Simulation summary

## beta-platinum(II) iodide (0 1 0), t_film = 8.5 Å
RPBE results
electron affinity: 4.75 eV

## rocksalt scandium nitride (0 0 1), t_film = 9.0 Å
optB88-vdW results
electron affinity: 3.70 eV

## AlBNP (Cm), (010) surface, 6.1 Å film
PBE+D3(BJ) results
electron affinity: 3.69 eV

## alpha-germanium selenide, 2D sheet, 3L
DFT (r2SCAN) results
electron affinity: 3.62 eV
observed: GeSe (Pnma): electron affinity 4.27 eV (ionisation energy less the band gap)

## antifluorite potassium sulphide (1 1 1), t_film = 12.5 Å
HSE06@PBE results
electron affinity: 0.91 eV

## hexagonal indium aluminum oxide InAlO3 (10-10) (P63/mmc), t_film = 8.5 Å
DFT-PBEsol results
electron affinity: 4.35 eV

## rhombohedral potassium yttrium sulfide KYS2 (11-20) (R-3m), t_film = 4.1 Å
DFT (r2SCAN) results
electron affinity: 2.04 eV

## chalcopyrite AgGaS2 (I-42d), (110) surface, 8.0 Å film
DFT-PBEsol results
electron affinity: 4.21 eV

## rhombohedral Pb2SSe (10-10) (R-3m), t_film = 6.1 Å
DFT (LDA) results
electron affinity: 4.47 eV

## SnSi3 (R3m), (11-20) surface, 4.1 Å film, hydrogen-capped
DFT-PBE results
electron affinity: 3.07 eV

## trigonal InAl2P2As (11-20) (P3m1), t_film = 4.0 Å
PBE0@PBE results
electron affinity: 3.08 eV

## trigonal magnesium zinc oxide MgZnO2 (11-20) (P3m1), t_film = 6.5 Å
DFT-PBE results
electron affinity: 3.50 eV